Simulation summary

formula	space group	functional	V/N [Å³ per atom]	measured
C12H16Cl2CuN4O8	P-1, no. 2	r2SCAN+rVV10	9	volume = 10.03 Å³/atom (296 K, diffraction)
Sc2MgIn	Pmmm, no. 47	DFT-r2SCAN	23	-
CaIr2In5	Immm, no. 71	DFT-r2SCAN	23	-
La2PdPtSn4	Amm2, no. 38	DFT-r2SCAN	25	-
Co2RhTa4Se12	C2/m, no. 12	r2SCAN+rVV10	21	-
Ba3Ge2P4	C2/c, no. 15	r2SCAN+rVV10	29	-
NaSr2LaTi4O12	P-42m, no. 111	DFT-r2SCAN	12	-
Ba6SbI5	C2/m, no. 12	r2SCAN+rVV10	42	-
Rb2MnFeSe4	Fddd, no. 70	r2SCAN+rVV10	29	-
Pd5PtAl6	Immm, no. 71	DFT-r2SCAN	14	-
BiN2F3	P2_1/m, no. 11	r2SCAN+rVV10	17	-
C10H6CoN6NaO8	P-1, no. 2	r2SCAN+rVV10	10	volume = 10.81 Å³/atom (293 K, diffraction)
MnPd6Ga3	P2_1/m, no. 11	DFT-r2SCAN	15	-
Mg2Au4Zn	C2/m	DFT-r2SCAN	18	-
Sc4Ru3Ge	R-3m, no. 166	DFT-r2SCAN	17	-
Rb2Ag2PdCl6	C2/m	r2SCAN+rVV10	26	-